DFT results

According to r2SCAN, Lu$_2$AsBi (R$\bar{3}$m, no. 166) has a calculated bandgap energy of 0.00 eV.
At the HSE06 level, SrMg$_2$Bi$_2$ (P$\bar{3}$m1, no. 164) shows a calculated bandgap energy of 1.07 eV.
According to evGW0@r2SCAN, Cd$_3$InAlS$_6$ (R3m, no. 160) (at the lattice parameters of Zn$_3$InAlS$_6$) has a calculated bandgap energy of 0.94 eV.
According to PBEsol, ordered InSb$_{0.5}$As$_{0.5}$ (P$\bar{4}$m2, no. 115) has a calculated bandgap energy of 0.00 eV. Experimentally, InSb0.5As0.5 (alloy, zinc blende, F-43m) has a band gap of 0.11 eV (film, 5 K, magneto-infrared transmission).
At the HSE06 level, CdAs$_2$ (I4$_1$22, no. 98) (uniaxial strain ε = +1.6% along [001]) shows a calculated bandgap energy of 0.73 eV. In experiments on unstrained CdAs2 (I4122), the band gap is 1.0 eV (approximate value, crystalline).
At the HSE06+D3(BJ) level, AgSb$_2$F$_{12}$ (P$\bar{1}$, no. 2) shows a calculated bandgap energy of 0.00 eV.
According to r2SCAN-L, Rb2PtF4Cl2 (I4/mmm) (on the lattice of Cs2PtF4Cl2) has a calculated bandgap energy of 2.03 eV.
At the r2SCAN+SOC level, Ti$_2$Ru$_3$Sb$_2$ (R3m, no. 160) shows a calculated bandgap energy of 0.53 eV.